compound	space group	system	measured	theory	remark	volume [Å³/atom]
tetragonal Hf2CN	P4/nmm, No. 129	-	-	hybrid DFT (HSE06)	-	12.0
monoclinic SnPb3F4Br4	Cm, No. 8	under uniaxial strain of +1.6% in the [010] direction	-	optB88-vdW	doubtful: the cells may differ in a second way, such as a distortion that only some of them made, so their differences needn't come from the stated change	28.0
rhombohedral Hg2Zn3Se4Te	R3m, No. 160	-	-	BEEF-vdW	-	28.3
cubic CuSn2	Fm-3m, No. 225	-	-	DFT (LDA)	-	21.1
trigonal lithium iodide	P-3m1, No. 164	-	LiI (Fm-3m): volume 27.00 Å³/atom (diffraction)	r²SCAN+rVV10	-	32.0
Ta4W	R-3m	-	-	OFR2	-	17.3
monoclinic In2PSb	Cm, No. 8	-	-	hybrid DFT (HSE06)	-	30.0
orthorhombic ZrTa2C3	Immm, No. 71	-	-	TM	-	11.6
orthorhombic Sr2Ni4SiGe3	Amm2, No. 38	-	-	HSE03	-	17.6
tetragonal CsKIn2Pb2	P4mm, No. 99	-	-	hybrid DFT (HSE06)	-	38.9
LaLuTa2O8	C2	-	-	SG4	-	12.6
trigonal Ti6O	P-31m, No. 162	-	volume 15.43 Å³/atom (diffraction)	hybrid DFT (HSE06)	-	15.0